[r2SCAN+rVV10] zinc diphosphide (ZnP2) (C2/c): shear modulus of elasticity = 55 GPa, modulus of elasticity = 135 GPa; vs measured: ZnP2 (P41212): shear modulus = 39.3 GPa (single crystal, ultrasonic velocities)
[r²SCAN] intermetallic Fe4Co(210) surface (I4/m): workfunction = 4.61 eV
[r2SCAN+rVV10] InSbSe (Pnma): calculated band gap Eg = 1.11 eV
[r²SCAN] chalcopyrite zinc tin antimonide: heat of formation = -0.11 eV atom⁻¹
[rev-vdW-DF2] SbSe2 (C2/m): atomic volume = 27.2 A^3/atom
[r²SCAN] DyCuIn (P-62m): atomic volume = 20.7 A^3/atom
[r2SCAN+rVV10] yttrium pyrogermanate (Y2Ge2O7) (P21/m): heat of formation = -2.86 eV atom⁻¹
[the study of a defect (r2SCAN+rVV10, against HSE06's band edges)] magnesium mercury sulfide MgHg4S5 (I-4m2), arsenic interstitial (As_i): defect formation enthalpy at mid-gap EF under the growth conditions most favourable to the defect = 1.03 eV, interstitial E_f at EF = Eg/2 (elemental chemical potential) = 1.03 eV
[GGA-PBEsol] gallium bismuth antimonide Ga2BiSb (I-42d): heat of formation = -0.03 eV atom⁻¹
[r²SCAN] Hf4NiGe4 (C2/m): density = 11.45 g/cm³, signed distance to the hull of all other phases (positive above) = 18 meV/atom, E_coh per atom = 5.78 eV atom⁻¹, total DOS at the Fermi energy = 0.38 per eV per atom
[r²SCAN] metanatrolite (Na2Al2Si3O10) (C2): atomic volume = 12.5 A^3/atom; vs measured: volume = 12.96 Å³/atom (diffraction)
[r²SCAN] intermetallic Sr2Ni (C2/m): atomic volume = 37.6 A^3/atom
[r²SCAN] intermetallic Rh3Sn2 (P-3m1): heat of formation = -0.35 eV atom⁻¹
[r²SCAN] calcium magnesium silicide (CaMgSi) (Pnma), (102)-oriented surface: surface energy = 0.97 J/m2
[r²SCAN] iron thorium selenide FeTh5Se4 (C2/m): largest atomic magnetic moment = 0.39 μB, net magnetization = 0.00 T, absolute value of the spin polarization at EF = 0.00 %, energy of the lowest non-ferromagnetic order relative to the ferromagnetic state = -47 meV per magnetic atom
[r²SCAN] monazite-type LaAsO4 (P21/c): density = 5.53 g/cm³, signed distance to the hull of all other phases (positive above) = -186 meV/atom, E_coh per atom = 5.64 eV atom⁻¹
[vdW-DF-cx] Pd2S3 (Pmmn): magnetization M = 0.00 Bohr magnetons per atom
[HSE] CdAg2SiS4 (I-42m): calculated smallest direct gap = 2.29 eV, calculated electronic band gap Eg with SOC included = 2.15 eV; vs measured: CdAg2SiS4 (Pmn21): band gap = 2.56 eV (powder, diffuse reflectance)
[r2SCANh] ZrTi12Sn3O32 (C2): calculated band gap Eg = 3.84 eV
[r2SCAN+rVV10] zirconium titanium selenide ZrTiSe4 (P2/m): barrier height for layer gliding = 2.89 meV Å⁻², barrier height for layer gliding (at the higher-barrier gap where there are two) = 2.89 meV Å⁻²
[r²SCAN] SrRh4Zn8 (I4/mmm): mean energy for a set of vacant lattice sites = 0.87 eV
[r²SCAN] Hg1201 (Ba2CuHgO4) (P4/mmm): bulk modulus = 72 GPa; vs measured: Ba2CuHgO4 (Hg-1201, P4/mmm): bulk modulus = 69.4 GPa (optimally doped)
[r²SCAN] Zr3Ge (P42/n), (130) surface: surface energy = 1.88 J/m2
[optB86b-vdW] Y2SiP (Cmcm): heat of formation = -1.30 eV atom⁻¹